Simulation summary

SnSi4Ge5 (R3m) | DFT (PBE) | enthalpy of formation 0.1 eV atom⁻¹
Mg3GaAlO6 (R3m), +1.5% uniaxial strain along [0001], other dimensions held | MACE-MPA-0 (machine-learned potential) | E_strained − E_unstrained 1.997 meV per atom | applied uniaxial stress (σ > 0 for tension) 3.732 GPa
Mn2Co4GeSb (R-3m), -2% biaxial strain in the (0001) plane | DFT-LDA (remark: doubtful) | mean density of states in a window of roughly ±0.2 eV centred on E_F 0.786 states/eV per atom | E_strained − E_unstrained 11.82 meV per atom
2H-SnS2 (P-3m1) | GW (G0W0 from PBE) | computed E_g 2.0 eV [measured: band gap = 2.31 eV]
SnWO5 (Pm) | DFT (PBE) | computed E_g 0.6 eV
SrCa4Fe2O8 (I4/mmm) | PBE+U | net magnetization 0.0 μB/atom
W3MoO12 (R-3) | PET-OMAD-S (machine-learned potential) | average volume per atom 14 A^3/atom
Co2Ag3 (R-3m) | EAM (force field) | average volume per atom 15 A^3/atom
TaNb3N4 (P-6m2), -0.8% uniaxial strain along [11-20] | DFT (PBE) | mean density of states in a window of roughly ±0.2 eV centred on E_F 0.195 states/eV per atom | E_strained − E_unstrained 1.126 meV per atom | applied uniaxial stress (σ > 0 for tension) -4.091 GPa
Hf2Sn2PtTe10 (P3m1) | DFT-LDA | enthalpy of formation -0.4 eV atom⁻¹
HfFePdSi2 (I-4m2) | DFT (PBEsol) | mean density of states in a window of roughly ±0.2 eV centred on E_F 0.533 states/eV per atom
B2 AuZn (Pm-3m) | DFT (PBEsol) | bulk modulus B 147 GPa [measured: bulk modulus = 131.5 GPa (single crystal, from measured elastic constants)]